## tetragonal Hf₅N₄ [I4/m], (100) surface, 3.5 Å thick film
HSE results
calculated Eg: 0.0 eV

## tetragonal cerium disulfide [P4/nmm], (100) surface, 8.0 Å thick film
GGA-PBEsol results
surface energy σ: 0.5 J/m2

## orthorhombic Ru₃Ba₄O₁₀ [Cmce]
HSE results
near-Fermi-level density of states (DOS, window half-width ≈ 0.4 eV): 0.031 states/eV per atom
spin polarisation of the electronic states near the Fermi level: -98.33 %
maximum local spin moment: 1.239 μ_B
experimental value: ordered moment = 1 μB (for Ru, roughly, the largest, on the Ru at the trimers' ends)

## orthorhombic PbBa₂F₆ [Immm], (001) surface, 19.2 Å thick film
vdW-DF results
IP: 5.2 eV